When a neutral Sr vacancy in SrCaPI (R3m) (28-atom cell) is calculated with MS1, the net spin magnetic moment per cell is 2 μB and the maximum spin magnetic moment on a single atom is 0.228 μB.

We ran PET-MAD-S 1.6 (machine-learned potential) on a neutral Cu vacancy (next to 3 Bi, 2 Cu and 3 Sn) in Au2Cu4Sn5Bi (P3m1) (36-atom cell, from the pure elements) and found that its E_form is 0.30 eV.

When a (100)-oriented surface of titanium niobium vanadium oxide Ti2NbVO8 (Imm2, orthorhombic) (9.8 Å film) is calculated with MS-B86bl, the mean density of states in a window of roughly ±0.2 eV centred on E_F is 0.175 states/eV per atom, the spin polarization near the Fermi level is 95.46 % and the maximum spin magnetic moment on a single atom is 2.203 μB.

We ran DFT-PBEsol on the La-Rh-Ga compound La3Rh2Ga3 (P-62m, hexagonal) and found that its compression modulus is 63 GPa.

We ran r²SCAN+rVV10 on a (100)-oriented surface of tin selenide SnSe (I4/m, tetragonal) (11.4 Å film) and found that its E_vac − E_VBM is 5.23 eV. Experiment gives SnSe (orthorhombic (GeS-type, Pnma)) an ionisation energy of 4.92 eV ((100) face, XPS secondary cut-off).

We ran PET-MAD-S 1.6 (machine-learned potential) on a (10-10)-oriented surface of lanthanum copper silicide La2Cu3Si (P63/mmc, hexagonal) (14.3 Å film) and found that its surface energy γ is 1.03 J/m².

When neutral antisite Ta on the W sublattice (site 1 of 2) in Ta2W2S5Se3 (P3m1, trigonal) (36-atom cell) is calculated with rev-vdW-DF2, the mean density of states in a window of roughly ±0.4 eV centred on E_F is 0.453 states/eV per atom.

We ran PET-OMAD-S (machine-learned potential) on the lanthanum lutetium tungsten oxide LaLuW3O12 (Cc, monoclinic) and found that its speed of sound (shear waves, polycrystal) is 1.832 km/s and its Debye characteristic temperature from elastic data is 249.8 K.

We ran DFT-HSE06 on a neutral Al monovacancy in La-Co-Al-Sn compound La3CoAl3Sn2 (P31m, trigonal) (27-atom cell, from the pure elements) (remark: doubtful: it includes the strain energy of another functional's geometry) and found that its E_form is 1.71 eV.

We ran DFT-r2SCAN on a neutral Cu monovacancy (site 5 of 5) in Pt-Ni-Ag-Cu compound Pt2NiAgCu8 (P2/m, monoclinic) (24-atom cell, from the pure elements) and found that its E_form is 1.42 eV.

We ran DFT-PBEsol on a (110)-oriented surface of In2GeTe (I-42d, tetragonal) (9.0 Å film) and found that its surface energy γ is 0.43 J/m².

When a Mn dopant on a Cd site (next to 1 Se and 3 Te) in Cd2Hg2SeTe3 (Pm, monoclinic) (1 in 8) is calculated with WC (remark: doubtful: it includes the strain energy of another functional's geometry), the substitutional energy is 0.72 eV.

We ran DFT-r2SCAN on a (100)-oriented surface of Ni-Cu-In compound Ni2CuIn (I-4m2, tetragonal) (9.3 Å film) and found that its surface energy γ is 1.66 J/m².

When W substituting for Sc in 2H-ScCuO2 (P63/mmc) (1 in 8) is calculated with DFT-HSE06 (remark: doubtful: it includes the strain energy of another functional's geometry), the substitutional energy is 6.72 eV.

When the hafnium zirconium titanium nitride HfZrTi6N8 (Fmmm, orthorhombic) is calculated with mBEEF (remark: doubtful: it includes the strain energy of another functional's geometry), the E_f is -1.80 eV atom⁻¹.

We ran BEEF-vdW on the titanium molybdenum carbide TiMoC (I41md, tetragonal) (remark: doubtful: it includes the strain energy of another functional's geometry) and found that its E_f is -0.40 eV atom⁻¹.

When a neutral Mo-on-Ta antisite in Ti2TaMo2 (R-3m) (35-atom cell) is calculated with DFT-HSE06, the mean density of states in a window of roughly ±0.4 eV centred on E_F is 0.801 states/eV per atom.

We ran DFT-r2SCAN on the Nb-Fe compound Nb3Fe (P4/mmm, tetragonal) and found that its magnetic moment is 0.33 μ_B/atom.

When a Sb dopant on a Te site in stannite-type Cu2ZnSiTe4 (1 in 16) is calculated with PET-MAD-S 1.6 (machine-learned potential), the substitutional energy is 0.85 eV.

We ran DFT (LDA) on Zn3SiGe2C3S3 (P31m) and found that its atomic volume is 14.2 Å3/atom.

We ran DFT-r2SCAN on a Ga dopant on a Co site in cadmium cobalt fluoride CdCo2F6 (P-31m, trigonal) (1 in 6) and found that its cell length a is 5.257 Å, its length of lattice vector c is 4.795 Å, its mean dopant-site bond length (CN = 6) is 1.898 Å and its atomic volume change ΔΩ/Ω_0 is 0.300 %.

When SrAuSbSe3 (P21/m, monoclinic) is calculated with DFT-PBEsol, the Debye characteristic temperature from elastic data is 193.0 K.

When a Pb dopant on a Ti site (next to 10 Pd and 4 Ti) in Ti-Pd compound Ti3Pd5 (P4/mmm, tetragonal) (1 in 12) is calculated with optB88-vdW (remark: doubtful: it includes the strain energy of another functional's geometry), the substitutional energy is 1.62 eV.

We ran DFT-r2SCAN on a Cu dopant on an Ir site (site 2 of 3) in calcium manganese iridium phosphide Ca2MnIr4P3 (P-4m2, tetragonal) (25% Cu) (remark: not the ground state) and found that its cell length a is 4.071 Å, its length of lattice vector c is 9.869 Å, its mean dopant-site bond length (CN = 4) is 2.421 Å and its atomic volume change ΔΩ/Ω_0 is 0.204 %.